Calculated properties

According to HSE06 hybrid DFT, orthorhombic HgCd3Te4 [No. 38] has a theoretical density of 6.156 g/cc and an average distance from each atom to its closest neighbor of 2.841 angstrom.

According to r2SCAN meta-GGA, orthorhombic RhHfP [No. 62] has a theoretical density of 11.57 g/cc, an average distance from each atom to its closest neighbor of 2.502 angstrom, a unit-cell parameter a of 6.452 angstrom, a b-axis length of 3.768 angstrom, a c of 7.377 angstrom and an avg. NN distance at the Hf site (15 neighbors) of 2.969 angstrom.

At the r2SCAN meta-GGA level, rhombohedral Hf2Mo2C3 [No. 160] shows a theoretical density of 10.94 g/cc, an average distance from each atom to its closest neighbor of 2.181 angstrom, a unit-cell parameter a of 3.211 angstrom, a c of 29.84 angstrom and an avg. 1NN shell distance (Mo site) of 2.177 angstrom.

At the r²SCAN+rVV10 level, orthorhombic TlF (thallous fluoride) [No. 63] shows a theoretical density of 8.566 g/cc, an average distance from each atom to its closest neighbor of 2.436 angstrom, a unit-cell parameter a of 3.614 angstrom, a b-axis length of 12.96 angstrom, a c of 3.699 angstrom and a min. NN distance for Tl of 2.436 angstrom. Measurements on TlF (Pbcm) find a density of 8.36 g/cm³ (293 K).

At the r2SCAN meta-GGA level, orthorhombic YCd2SrTe4 [No. 74] (Imma ordering, 62% unlike pairs) shows a theoretical density of 6.041 g/cc, an average distance from each atom to its closest neighbor of 3.090 angstrom, a unit-cell parameter a of 8.923 angstrom, a b-axis length of 12.56 angstrom and a c of 8.944 angstrom.

According to r2SCAN meta-GGA, trigonal Pb2AuPt [No. 164] (remark: doubtful) has a theoretical density of 13.92 g/cc.

According to r2SCAN meta-GGA, Pb2FeSbO6 [Fm-3m] (remark: not the ground state) has a theoretical density of 8.979 g/cc, an average distance from each atom to its closest neighbor of 2.153 angstrom, a unit-cell parameter a of 7.984 angstrom and an avg. NN distance at the Sb site (6 neighbors) of 1.981 angstrom. In the lab, it shows a = 7.984 Å (300 K, powder X-ray diffraction).

According to r2SCAN meta-GGA, cubic Ni4PdTi [No. 216] (under uniaxial strain of -1.2% in the [001] direction) has a theoretical density of 9.049 g/cc, an average distance from each atom to its closest neighbor of 2.449 angstrom, a shortest Ti–X distance (X in the first shell) of 2.708 angstrom, a maximum first-shell bond length around titanium of 2.852 angstrom and an average lateral strain of 0.382 %.

At the r²SCAN+rVV10 level, trigonal PtSnTiS6 [No. 156] shows a theoretical density of 4.980 g/cc, an average distance from each atom to its closest neighbor of 2.461 angstrom, a unit-cell parameter a of 3.546 angstrom, a c of 16.96 angstrom and an avg. NN distance at the Ti site (6 neighbors) of 2.454 angstrom.

At the r2SCAN meta-GGA level, Pb5Sn2Te7 [Immm] shows a theoretical density of 7.518 g/cc, an average distance from each atom to its closest neighbor of 3.225 angstrom, a unit-cell parameter a of 4.589 angstrom, a b-axis length of 6.490 angstrom, a c of 32.14 angstrom and an avg. NN distance at the Te site (6 neighbors) of 3.246 angstrom.

According to GGA-PBEsol, tetragonal AlIn4CuTe8 [No. 111] has a theoretical density of 5.658 g/cc, an average distance from each atom to its closest neighbor of 2.656 angstrom, a unit-cell parameter a of 6.179 angstrom, a c of 12.07 angstrom and an avg. NN distance at the In site (4 neighbors) of 2.815 angstrom.

At the r2SCAN meta-GGA level, tetragonal AlGa2Co3 [No. 139] (I4/mmm ordering, 67% unlike pairs) shows a theoretical density of 8.334 g/cc, an average distance from each atom to its closest neighbor of 2.453 angstrom, a unit-cell parameter a of 4.009 angstrom and a c of 17.02 angstrom.

According to r2SCAN meta-GGA, trigonal SnCd2S2Te [No. 156] has a theoretical density of 6.122 g/cc, an average distance from each atom to its closest neighbor of 2.823 angstrom, a unit-cell parameter a of 4.092 angstrom, a c of 10.01 angstrom and an avg. NN distance at the Cd site (6 neighbors) of 2.846 angstrom.

According to r2SCAN meta-GGA, tetragonal Ni2Si3 [No. 116] has a theoretical density of 5.337 g/cc, an average distance from each atom to its closest neighbor of 2.277 angstrom, a unit-cell parameter a of 5.486 angstrom, a c of 8.338 angstrom and an avg. 1NN shell distance (Ni site) of 2.387 angstrom.

At the HSE06 hybrid DFT level, cubic AlLiTl2H6 [No. 225] shows a theoretical density of 6.056 g/cc, an average distance from each atom to its closest neighbor of 2.021 angstrom, a unit-cell parameter a of 7.895 angstrom and an avg. NN distance at the Tl site (12 neighbors) of 2.798 angstrom.

At the GGA-PBEsol level, NaLaCu2I6 [R-3] shows a theoretical density of 4.674 g/cc, an average distance from each atom to its closest neighbor of 2.639 angstrom, a unit-cell parameter a of 7.606 angstrom, a c of 22.35 angstrom and an avg. NN distance at the Cu site (6 neighbors) of 3.463 angstrom.